DFT results

Formula & Symmetry & observed & Method & Formation enthalpy [eV atom⁻¹] \\
\hline
ordered Hf0.75Zr0.25Se2 & No. 111 & - & DFT (PBE) & -1.1 \\
CrP & No. 187 & CrP (Pnma): formation enthalpy -124.2 kJ/mol, or -0.6434 eV/atom (298.15 K, chemical vapour transport equilibria) & MACE-MPA-0 (machine-learned potential) & -0.4 \\
SnCuTi & No. 186 & - & DFT (PBEsol) & -0.3 \\
Zn2CuO3 & No. 8 & - & SevenNet-0 (machine-learned potential) & -1.1 \\